Calculated properties

Hf2NbN (Cmmm, orthorhombic) / DFT-r2SCAN / mean atomic volume 16 Å³ per atom
vulcanite copper monotelluride, +1.5% biaxial strain in the (001) plane / r²SCAN+D3(BJ) / mean atomic volume 23 Å³ per atom [measured: unstrained CuTe (Pmmn): volume = 22.45 Å³/atom (diffraction)]
Pt3Ag (P4/mmm, tetragonal) / BEEF-vdW / mean atomic volume 17 Å³ per atom [measured: Pt3Ag (Pm-3m): volume = 14.83 Å³/atom (diffraction)]
CaAgGe (P63/mmc, hexagonal) / GAM (remark: doubtful: it relaxed to a cell whose proportions differ from the given one's by over 8%) / mean atomic volume 23 Å³ per atom